DFT results

* Zr3In intermetallic, (0001)-oriented film, ~10 Å thick, outermost In replaced by Sn: hybrid DFT (HSE06) calculated band gap 0.00 eV
* RuIr (space group I41/amd): DFT (r2SCAN) E_f -0.02 eV/atom
* barium indium silicide (Ba5InSi2) (space group No. 140), neutral In vacancy (V_In), periodic cell with 32 atoms: DFT (r2SCAN) density of states within about 0.4 eV of the Fermi energy 0.723 states/eV per atom
* titanium vanadium oxide (Ti3VO8) (space group No. 71): hybrid DFT (HSE06) calculated band gap 2.35 eV
* Cs2SnBr4I2 (space group I4/mmm): M06-SX (remark: doubtful) hole effective mass m_h* harmonically averaged over directions 1.070 m0
* Ta2BSe2, substitutional P impurity at the Se site (P_Se) in a sheet, 1/14 substitution: TASK (remark: doubtful) work function Φ 5.07 eV
* CrZn7Ir intermetallic (space group No. 44): DFT (LDA) net spin moment 0.31 μB/atom
* Nb2Pd9Zn (space group P4/mmm), neutral O interstitial, 24-atom cell: DFT (r2SCAN) (remark: doubtful: the average over energy may be far from the value at the Fermi level itself, and can even change the other way) density of states within about 0.4 eV of the Fermi energy 0.355 states/eV per atom
* iron rhodium germanide (FeRh2Ge), (100)-oriented film, approximately 8 Å thick, indexed in the ordered unit cell, with Co on the outermost Fe sites: DFT (r2SCAN) density of states within about 0.2 eV of the Fermi energy 0.654 states/eV per atom, spin polarization near E_F -29.91 %, largest local magnetic moment (spin contribution) 3.360 Bohr magnetons
* LaNi4B (space group P-31m), P substituting for B, 1 in 6: hybrid DFT (HSE06) density of states within about 0.4 eV of the Fermi energy 0.366 states/eV per atom
* VMnRuCo intermetallic (space group No. 216), (110)-oriented surface, 6.2 Å thick: DFT (r2SCAN) (remark: doubtful) surface energy 2.50 J/m2
* Cs4RuO4 (space group C2/m), (010) surface, 13.2 Å film: DFT (r2SCAN) VBM depth below vacuum 3.00 eV
* lanthanum iron silicide (LaFe2Si), (11-20)-oriented film, approximately 8 Å thick, indexed in the ordered unit cell, with Os on the outermost Fe sites: HSE12s density of states within about 0.2 eV of the Fermi energy 0.501 states/eV per atom, spin polarization near E_F -11.14 %, largest local magnetic moment (spin contribution) 2.954 Bohr magnetons
* Cu2CdGeTe4 (space group I-42m), Pt substituting for Cd, 1 in 4: DFT (r2SCAN) ΔE_sub 1.11 eV
* BeZn3Se4 (space group R3m), (11-20) surface, 9.7 Å film: HISS calculated smallest valence-to-conduction band gap at the same k-point 3.523 eV
* Pt5NiCu4 (space group P4/mmm), (110) surface, 3.8 Å film: DFT (r2SCAN) (remark: doubtful) surface energy 2.13 J/m2
* ordered Sb2SSe0.5Te1.5 (space group No. 8), 2D slab, thickness of 2 layers: HSE06+D3(BJ) (remark: doubtful) VBM depth below vacuum 6.29 eV
* Rb2SrSnTe4 (space group I-42m), (001) surface, 11.9 Å film: hybrid DFT (HSE06) calculated band gap 1.64 eV
* Sc2SiTe (space group No. 166), substitutional P impurity at the Si site (P_Si), 1/7 substitution: DFT (PBEsol) ΔE_sub -2.04 eV
* LaNi2Ga intermetallic (space group No. 166): SG4 density of states within about 0.4 eV of the Fermi energy 0.710 states/eV per atom
* calcium manganese selenide (Ca5MnSe6) (space group No. 12), neutral interstitial Se (Se_i), 36-atom supercell, elemental reference states: r2SCAN+rVV10 (remark: doubtful: it includes the strain energy of another functional's geometry) formation energy E_f 1.61 eV
* CsRb3KNaAs2 (space group P3m1): PET-OMat-S (machine-learned potential) transverse sound velocity v_t of the polycrystalline aggregate 1.171 km/s, Debye characteristic temperature from elastic data 113.4 K
* Mg3Ga intermetallic (space group No. 221), (311)-oriented surface, 11.7 Å thick: DFT (r2SCAN) average nearest-neighbor distance 2.858 angstrom, film thickness t from the outermost nuclear positions 10.31 angstrom, shortest nearest-neighbor distance 2.662 angstrom
* cesium copper cadmium sulfide (CsCuCdS2) (space group No. 67): DFT (PBEsol) Debye characteristic temperature from elastic data 158.8 K
* Fe2Pd6Cu intermetallic (space group No. 69): DFT (r2SCAN) (remark: without LO-TO splitting) ω_max(Γ) 241 cm⁻¹
* ordered Zr3NiSi2.5Ge0.5 (space group No. 1), intermediate pair: hybrid DFT (HSE06) density of states within about 0.4 eV of the Fermi energy 0.353 states/eV per atom
* Au2CuIn intermetallic (space group No. 139), (100)-oriented surface, 6.3 Å thick: BEEF-vdW (remark: doubtful: it includes the strain energy of another functional's geometry) surface energy 0.67 J/m2
* wolframite-type ScNbO4 (space group P2/c), S substituting for O (next to 1 Nb and 2 Sc), 1 in 16: B3PW91 calculated largest gap near E_F 4.100 eV, calculated occupied-unoccupied gap 4.100 eV; vs experiment: undoped ScNbO4 (monoclinic wolframite-type, P2/c): band gap 4.8 eV (powder, UV-vis diffuse reflectance)
* CoPd3 intermetallic (space group No. 139): mBEEF calculated band gap 0.00 eV
* ordered ZrIn0.5Al0.5 (space group No. 123), neutral Al-on-In antisite (Al_In), periodic cell with 32 atoms: r2SCAN-L (remark: doubtful: the average over energy may be far from the value at the Fermi level itself, and can even change the other way) density of states within about 0.4 eV of the Fermi energy 0.669 states/eV per atom
* CaPtPdGa2 intermetallic (space group No. 119), neutral Pd vacancy (V_Pd), 25-atom supercell, elemental reference states: DFT (PBEsol) formation energy E_f 1.35 eV
* MgRuCoSi (space group F-43m), (110) surface, 8.2 Å film: hybrid DFT (HSE06) (remark: doubtful: it includes the strain energy of another functional's geometry) surface energy 2.05 J/m2